With DFT-r2SCAN, we obtain for Hf3RuRh2 (space group P-3m1) a volume of 17.1 Å³/atom.
Calculations on ZrSnTe₄ (zirconium tin telluride) (space group Cmc2₁, no. 36) with r²SCAN+rVV10 yield a volume of 32.0 Å³/atom.
With Boltzmann equation in PET-MAD, on a structure that the potential relaxed and DFT didn't, we obtain for LiRhO₂ (lithium rhodium oxide) (space group Fd3̄m, no. 227) (temperature: 300) a mean width of the phonons, as a share of their frequency, at 300 K by the Boltzmann equation in a learned potential of 11.3 %.
With rev-vdW-DF2, we obtain for Bi1 F1 Te1 (space group R3̄m, no. 166) a volume of 26.6 Å³/atom.
With DFT-r2SCAN, we obtain for La₂Ni₃Ru₃B₄ (lanthanum nickel ruthenium boride) (space group P6/mmm, no. 191) a volume of 12.7 Å³/atom.
With DFT-r2SCAN, we obtain for NiAs-type MnSe a mean electron mass of 0.90 m_e.
Calculations on Li2NbAgB4 (space group P-6m2) with r²SCAN+rVV10 yield a density of 4.96 g/cm³, an energy above competing phases of -8 meV/atom, a cohesive energy of 5.26 eV/atom and a states at Fermi level of 0.16 per eV per atom.
Calculations on Li₈Zr₅S₁₄ (lithium zirconium sulfide) (space group C2/m, no. 12) with DFT-HSE06 yield a computed band gap of 1.87 eV.
Calculations on BaGaSn intermetallic (space group P6₃mc, no. 186) with DFT-r2SCAN yield an energy of formation of -0.67 eV/atom.
Calculations on KBr₃ (potassium bromide) (space group R3̄m, no. 166) with G0W0 from r²SCAN (with r²SCAN's spin-orbit coupling added) yield a computed least direct gap by G0W0 with spin-orbit coupling of 4.38 eV and a computed excess of the least direct gap over the band gap by G0W0 with spin-orbit coupling of 0.36 eV.
Calculations on Ba2Pt3 (space group Cmce) with r²SCAN+rVV10 yield a net moment of 0.00 μB/atom.
Calculations on Au1 Br2 Cs1 I1 (space group I4/mmm, no. 139) with r²SCAN+rVV10 yield a density of 5.69 g/cm³, an energy above competing phases of 17 meV/atom and a cohesive energy of 2.74 eV/atom.
With PBEsol with the coupling to phonons, we obtain for La₃Mg intermetallic (space group Pm3̄m, no. 221) a Sommerfeld coefficient γ of 26.39 mJ/(mol K²).
Calculations on C1 Ca2 N3 Ni1 (space group P4/mbm, no. 127) with r²SCAN+rVV10 yield a spin polarisation of the current, negative for the minority spin of 0.0 %, a root-mean-square Fermi velocity of 5.53 10⁵ m/s, a lowest plasma frequency of any direction of 0.34 eV, a resistivity times mean free path of 50.9 10⁻¹⁶ Ω m², a resistivity times mean free path, along the best axis of 17.2 10⁻¹⁶ Ω m² and a highest plasma frequency of 4.01 eV.
Calculations on Br1 Cl1 Te2 Th1 (space group P1̄, no. 2) with r²SCAN+D4 yield a density of 5.75 g/cm³ and an energy above competing phases of 22 meV/atom.
With DFT-r2SCAN, we obtain for IrBiAs (iridium bismuth arsenide) (space group P2₁/c, no. 14) a volume of 21.2 Å³/atom.
With DFT (LDA), we obtain for Zr₂MoRu intermetallic (space group Fm3̄m, no. 225) an energy of formation of -0.28 eV/atom.
Calculations on MgNi₂Zn intermetallic (space group I4/mmm, no. 139) with DFT-r2SCAN yield a net moment of 0.00 μB/atom.
Calculations on Mg₄Nb₂O₉ (magnesium niobium oxide) (space group P3̄c1, no. 165) with DFT-r2SCAN yield an energy of formation of -3.00 eV/atom. In experiments on it, the formation enthalpy is -4424 kJ/mol (powder, DSC heat of reaction of MgO with Nb2O5).
With DFT-r2SCAN, we obtain for Li2 Mg1 S4 Si1 (space group Pnma, no. 62) an energy above competing phases of 26 meV/atom.
Calculations on I1 O2 Pb1 Sb1 (space group Cmcm, no. 63) with r²SCAN+rVV10 yield a volume of 21.6 Å³/atom.
With PET-MAD, harmonic (on a structure that the potential relaxed and DFT didn't), we obtain for Cl3 Li4 N3 (space group R3̄m, no. 166) a lowest optical phonon at Γ (negative if imaginary) by a learned potential of -111 cm⁻¹, a highest phonon at Γ without the LO shift by a learned potential of 2237 cm⁻¹, a lowest phonon among the waves that double the cell (negative if imaginary) by a learned potential of -97 cm⁻¹, a most imaginary phonon (negative, or 0 if there is none) by a learned potential of -111 cm⁻¹ and a top of the phonon spectrum by a learned potential of 2270 cm⁻¹.
With DFT-PBEsol, we obtain for MgZr₂RuH₄ (magnesium zirconium ruthenium hydride) (space group P4/mmm, no. 123) an energy of formation of -0.48 eV/atom.
With phonons alone in r²SCAN, at 300 K, we obtain for Cu3Au-type PaIr₃ a mean free path of electrons at 300 K in r2SCAN of 22.1 nm.
Calculations on K₂ZnF₄ (potassium zinc fluoride) (space group I4/mmm, no. 139) with DFT-r2SCAN yield a volume of 15.3 Å³/atom. Measurements on K2ZnF4 (I4/mmm) find a volume of 15.42 Å³/atom (diffraction).
Calculations on pyrochlore KTaO₃ with DFT-r2SCAN yield a highest vibration at Γ, without the longitudinal shift of 881 cm⁻¹, a strongest Raman line between 120 and 400 cm⁻¹ of 348 cm⁻¹, a scattering efficiency of the strongest Raman line between 120 and 400 cm⁻¹ of 50.9 10⁻⁹ per cm and steradian, a scattering efficiency of all the Raman lines between 120 and 400 cm⁻¹, longitudinal ones aside of 80.9 10⁻⁹ per cm and steradian and a share of the strongest Raman line between 120 and 400 cm⁻¹ in the spectrum's area of 30 %. When KTaO3 (Pm-3m) is measured, the highest zone-centre phonon is 546 cm⁻¹ (single crystal, 300 K, hyper-Raman scattering).
Calculations on Y₂Ga₃ intermetallic (space group Cmcm, no. 63) with DFT-r2SCAN yield a computed band gap of 0.00 eV.
With DFT-HSE06, we obtain for Cl2 Ge2 Te1 (space group P3̄m1, no. 164) a computed band gap of 2.07 eV.
Calculations on YRuGa intermetallic (space group Pnma, no. 62) with DFT-r2SCAN yield a computed band gap of 0.00 eV.
Calculations on fergusonite YNbO₄ with DFT-r2SCAN yield a volume of 12.3 Å³/atom. When it is measured, the volume is 12.36 Å³/atom (diffraction).
Calculations on LaMg2Zn2 (space group I4/mmm) with DFT-PBEsol yield a volume of 22.3 Å³/atom.
Calculations on CsAuH2 (space group I4/mcm) with r²SCAN+rVV10 yield an energy of formation of -0.32 eV/atom.